DFT results

formula, space group, case, functional, remark, result, experiment
cubic Pt3Al, Pm-3m, +1.6% equibiaxial strain in (110), DFT-r2SCAN, -, average volume per atom 15.0 Å3/atom, -
NiCo6Ag, P4/mmm, at 9 GPa, PBEsol+DMFT, -, calculated VBM–CBM gap 0.00 eV, -
HfZr2VN4, Cm, -, DFT-PBEsol, -, average volume per atom 10.9 Å3/atom, -
Nb3Co3Pt2, Pmm2, -, DFT (LDA), -, net magnetization 0.32 μB per atom, -
orthorhombic ordered Hg0.6Zn0.4S0.4Te0.6, Imm2, -, HISS, -, calculated VBM–CBM gap 0.85 eV, -
rhombohedral Sc3Y2Ga2N7, R3m, +2.4% equibiaxial strain in (0001), DFT-r2SCAN, -, conduction-band effective mass 0.43 mₑ, -
rhombohedral Al6C3N2, R-3m, -, DFT-r2SCAN, -, cell length a 3.256 Å; c 40.25 Å; ρ_calc 3.045 g/cc; ⟨d_NN⟩ 1.898 Å, "a = 3.248 Å, density 3.04 g/cm³"
monoclinic PdNi2, C2/m, lattice fixed to that of CoNi2, DFT-PBEsol, -, ⟨d_NN⟩ 2.356 Å; Pd-site bond length averaged over the 12 nearest neighbours 2.471 Å, -
orthorhombic Ru6Zn5P, Immm, -, DFT-PBEsol, -, formation energy from the elements -0.05 eV per atom, -
InSiGe2C3N, Pm, -, PET-MAD-S 1.6+D3(BJ) (machine-learned potential), without LO-TO splitting, highest phonon wavenumber at q = 0 (without LO–TO splitting) 802 cm^-1, -
rhombohedral TaSSe, R3m, -, rev-vdW-DF2, -, ρ_calc 7.816 g/cc; ⟨d_NN⟩ 2.519 Å; cell length a 3.382 Å; c 18.79 Å; Ta-site bond length averaged over the 6 nearest neighbours 2.542 Å, -
Sr6IrO, P-31m, +1.6% uniaxial strain along [0001], LDA+SOC, -, average volume per atom 36.8 Å3/atom, -
Mg3ZnO4, Cmmm, on the lattice of Mg3MnO4, DFT-r2SCAN, -, compression modulus 151 GPa, -
tetragonal Ni9AuSn2, P4/mmm, -, DFT-PBEsol, -, average DOS within approximately ±0.4 eV of the Fermi level 1.233 states/eV per atom; spin polarization near the Fermi level -20.68 %; largest local magnetic moment (spin contribution) 0.326 μ_B, -
Hf3TiP4, P-3m1, -, LAK, -, average DOS within approximately ±0.4 eV of the Fermi level 0.299 states/eV per atom, -
monoclinic Na4Cd4P2BiSb, Pm, -, DFT-PBEsol, -, average volume per atom 24.7 Å3/atom, -
orthorhombic Li2HgBr4, Aem2, -, DFT-PBEsol, -, average volume per atom 28.3 Å3/atom, -
hexagonal close-packed Ta, -, -, WC+SOC, doubtful, average v_F 4.261 10⁵ m/s, -
trigonal CGe14Si, P3m1, -, SCAN, doubtful: it includes the strain energy of another functional's geometry, formation energy from the elements 0.20 eV per atom, -
CoAl6, R-3m, spins ferromagnetic, MS-PBEl, -, net magnetization 0.10 μB per atom, -
orthorhombic Ag5Cu3, Amm2, uniaxial [010] strain of -0.8%, DFT-PBEsol, doubtful, energy relative to the unstrained structure 0.364 meV atom⁻¹, -
rhombohedral ordered In0.75Ga0.25Te0.25Se0.75, R3m, -, HSE06+D3, -, calculated VBM–CBM gap 0.89 eV, -
Na2Zn2AsP, P-4m2, -, DFT-PBEsol, -, average volume per atom 19.3 Å3/atom, -
NiAs-type PtSn, -, -, MACE-MPA-0 (machine-learned potential), -, Hill shear modulus 38.09 GPa; VRH-averaged elastic modulus E 103.6 GPa; elastic tensor component C11 156.6 GPa; elastic tensor component C12 110.5 GPa; elastic tensor component C13 81.61 GPa; elastic tensor component C33 255.5 GPa, -
TiVMo2O6, R3, -, DFT (LDA), doubtful, average DOS within approximately ±0.2 eV of the Fermi level 0.589 states/eV per atom; spin polarization near the Fermi level -32.24 %; largest local magnetic moment (spin contribution) 1.007 μ_B, -
Ga3Sc2In2N7, I4/mmm, -, DFT-r2SCAN, -, directionally averaged hole effective mass (harmonic mean) 0.479 mₑ, -
cubic K2NaNF6, Fm-3m, -, r2SCAN+D3(BJ), without LO-TO splitting, highest phonon wavenumber at q = 0 (without LO–TO splitting) 502 cm^-1, -
tetragonal AgGaGeSe4, I-4, -, GAM, -, formation energy from the elements -0.35 eV per atom, -
cubic ordered Mg0.5Zn0.5Co2S4, F-43m, -, DFT-HSE06, -, calculated E_g (direct) 2.534 eV, -
tetragonal TiNb2Si2, P4/mbm, -, DFT-PBEsol, -, average DOS within approximately ±0.2 eV of the Fermi level 0.283 states/eV per atom, -
monoclinic C8H18N2O4, C2/m, at a pressure of 1.5 GPa, r2SCAN+D3(BJ), doubtful: two programs disagree under rVV10, b 6.456 Å, "C8H18N2O4 (C2/m): a = 13.17, b = 7.182, c = 5.798 Å (single crystal, 298 K, single-crystal X-ray diffraction, on the paper's own axes)"
monoclinic C4O2Se4, P21/c, -0.75% equibiaxial strain in (010), PBEsol+D3(BJ), -, conduction-band effective mass 3.89 mₑ, -